First-principles data

Q: What does GW (G0W0 from HSE06) give for beta-TeO₃ (uniaxial [0001] strain of -1.6%)?
A: The calculated energy band gap is 4.03 eV.
Measurements on unstrained TeO3 (R-3c) find an optical gap of 3.1 eV (at an unstated temperature, by diffuse reflectance).

Task: estimate the GGA-PBEsol result for Cd₄Zn₃S₇ (R3m, rhombohedral).
Answer: calculated energy band gap 1.17 eV

Task: estimate the r²SCAN result for orthorhombic GeS (Pnma).
Answer: calculated energy band gap 1.31 eV
Experimentally, it has a band gap of 1.6 eV.

Q: What does HSE06 give for RbKMgH₄ (I4mm, tetragonal) (pressure: 10 GPa)?
A: The calculated energy band gap is 4.93 eV.

Task: estimate the DD-RSH-CAM result for CdGa₂Se₃Te (P1, triclinic).
Answer: calculated energy band gap 2.42 eV

Task: estimate the HISS result for MoSi5Ge6 (P3m1).
Answer: calculated energy band gap 0.00 eV

Q: What does HSE06 give for TiNi₆P₄ (P-6m2, hexagonal)?
A: The calculated energy band gap is 0.00 eV.

Q: What does rVV10 give for PtPbSeTe (Amm2)?
A: The calculated energy band gap is 0.00 eV.